DFT results

crystal, symmetry, system, functional, remark, result, experimental value
Cu3ZnO4, Pmm2, -, r²SCAN, -, mean density of states in a window of roughly ±0.2 eV centred on E_F 0.465 states/eV per atom, -
CoNi3O4, P2/m, -, GGA-PBEsol, -, lattice constant a 5.080 Å; lattice parameter b 2.875 Å; lattice parameter c 5.103 Å; density 7.050 g/cm^3; average nearest-neighbor distance 2.060 Å; cell angle beta (conventional cell) 109.1 degrees, -
Bi2MnAlO6, P4/mmm, at 8 GPa, GGA-PBE, -, average volume per atom 10.9 A^3/atom, -
InGaAlN3, P3m1, -, GGA-PBEsol, -, G_Hill 82.20 GPa; modulus of elasticity (Hill average) 212.1 GPa; elastic tensor component C11 295.8 GPa; elastic tensor component C12 104.7 GPa; elastic tensor component C13 88.91 GPa, -
CuBiS₂, "Pnma, orthorhombic", +3.6% biaxial strain in the (001) plane, GGA-PBE, -, average volume per atom 23.1 A^3/atom, unstrained CuBiS2 (Pnma): volume 21.81 Å³/atom (diffraction)
KGeI₂Br, "P4/mmm, tetragonal", -, AM05, -, lowest ω_opt(Γ) (< 0 if imaginary) -74.79 cm⁻¹, -
NbPtAl₂, "I4̄m2, tetragonal", -, revPBE, -, mean density of states in a window of roughly ±0.2 eV centred on E_F 0.794 states/eV per atom; mean Fermi speed 3.267 10⁵ m/s, -
PbTiO3, Pm-3m, on the lattice of PbZrO3, HSEsol, -, theoretical minimum direct band gap 2.821 eV, -
PbZrO₃, "P4mm, tetragonal", +1% biaxial strain in the (001) plane, GGA-PBEsol, without LO-TO splitting, ω_max(Γ) 548 cm⁻¹, -
AlNiCu, "P3m1, trigonal", -, SevenNet-0 (machine-learned potential), -, elastic tensor component C44 54.21 GPa; Poisson's ratio (Voigt–Reuss–Hill average) 0.364; v_L (polycrystal) 5.569 km/s; v_t (polycrystal) 2.577 km/s; Debye temperature from elastic constants 372.3 K, -
MgHfO₃, "P4mm, tetragonal", on the lattice of MgTiO3, r²SCAN, -, theoretical band gap 2.76 eV, -
ZnO, "P6₃/mmc, hexagonal", -, PBE+D3(BJ), doubtful, lattice parameter c 6.143 Å, -
Cr₂WMoN₄, "Pmm2, orthorhombic", -, GGA-PBEsol, -, lattice constant a 2.797 Å; lattice parameter b 5.422 Å; lattice parameter c 4.778 Å; density 10.08 g/cm^3; average nearest-neighbor distance 2.069 Å; shortest center-to-vertex distance in the N coordination polyhedron 2.054 Å, -
anti-PbCl2-type Cs₂Se, -, started as P21/c, SevenNet-0 (machine-learned potential), -, average volume per atom 46.6 A^3/atom, -
NiAl₇, "I4/mmm, tetragonal", +3.6% biaxial strain in the (001) plane, GGA-PBEsol, -, average volume per atom 15.8 A^3/atom, -
Pb₂SeTe, "P4mm, tetragonal", +0.5% uniaxial strain along [001], r²SCAN, -, average volume per atom 32.8 A^3/atom, -